First-principles data

HSE06+BSE predicts that Li3O4Ta (space group Pmn2_1) has a binding energy of the lowest direct exciton of 1.713 eV, an energy of the lowest bright exciton of 5.655 eV and a refractive index at 589 nm with excitons of 1.836.

DFT-PBEsol predicts that Ag7Ge (space group Fm-3m) has a bulk modulus of 114 GPa.

DFT-PBEsol gives Ni4O8SiSn (space group F-43m) (parallel spin alignment) a lattice constant a of 8.272 Å, a density of 5.979 g/cm³ and a mean distance to the nearest neighbour of 1.870 Å.

DFT-r2SCAN predicts that BBaF5 (space group Pmn2_1) has a theoretical band gap of 8.72 eV.

Hartree-Fock gives K4SeTe3 (space group Pm) a median energy of the optical transitions of 11.73 eV.

DFT-r2SCAN gives V2S3 (space group R-3c) (remark: doubtful: the average over energy may be far from the value at the Fermi level itself, and can even change the other way) a density of states within about 0.2 eV of the Fermi level of 0.614 states/eV per atom.

DFT-r2SCAN gives ScPd5In2 (space group I4/mmm) an energy of formation of -0.69 eV/atom.

M05-2X predicts that WSeBr2I2 (space group P1) has a theoretical band gap of 3.92 eV.

DFT-PBEsol predicts that PbS5Sn4 (space group R-3m) (+2.4% axial strain in the [0001] direction) has an energy relative to the unstrained cell of 2.318 meV/atom and a uniaxial stress, positive in tension of 1.333 GPa.

DFT-r2SCAN gives TiMn2Fe5 (space group I4/mmm) (+3% biaxial strain in the (001) plane, other dimensions held) (remark: doubtful) a net moment of 2.45 μB/atom.

DFT-r2SCAN gives Ag2As2Cs3K (space group Pm) a theoretical band gap of 1.27 eV.

MS-PBEl gives P4Ta3 (space group Immm) a density of states within about 0.2 eV of the Fermi level of 0.407 states/eV per atom.

DFT-r2SCAN gives Bi2LaNi (space group P4/nmm) a density of states within about 0.2 eV of the Fermi level of 0.651 states/eV per atom.

mBEEF predicts that NbSeSi (space group P4/nmm) has a density of states within about 0.2 eV of the Fermi level of 0.378 states/eV per atom.

DFT-r2SCAN gives F6NaPtTl2 (space group I4/mmm) a volume of 15.9 Å³/atom.

DFT-r2SCAN gives Al4Co3Rh (space group P4/mmm) (+2.25% axial strain in the [001] direction) a mean transverse strain of -0.630 %.

rVV10 predicts that C3H3N7O3 (space group P-1) (biaxially strained by +1.6% in the (100) plane, cell otherwise fixed) has an energy relative to the unstrained cell of 0.565 meV/atom and a mean in-plane stress, positive in tension of 0.497 GPa.

DFT (LDA) predicts that Hg3S2Sn3Te4 (space group P4mm) (with the lattice vectors of Pb3Sn3S2Te4) has a density of states within about 0.4 eV of the Fermi level of 0.363 states/eV per atom.

PET-OMAD-S+D3(BJ) (machine-learned potential) predicts that CTe2 (space group Pbcn) (+2.4% equibiaxial strain in (001)) has a volume of 25.8 Å³/atom.

r2SCAN-L gives CoCuIrW (space group F-43m) (under 6 GPa) a net moment of 0.28 μB/atom.

DFT-PBEsol gives Al2InNi5 (space group Cmmm) an energy of formation of -0.39 eV/atom.

TASK gives AgSe3SrY (space group Cmcm) (+1.5% equibiaxial strain in (100)) a theoretical band gap of 2.44 eV.

DFT-r2SCAN gives B2Np (space group P6/mmm) a volume of 11.5 Å³/atom. Experiment gives it a volume of 11.49 Å³/atom (diffraction).

PET-MAD-S 1.6 (machine-learned potential) predicts that Ti4C2AsSe (space group P-6m2) has an energy of formation of -1.17 eV/atom.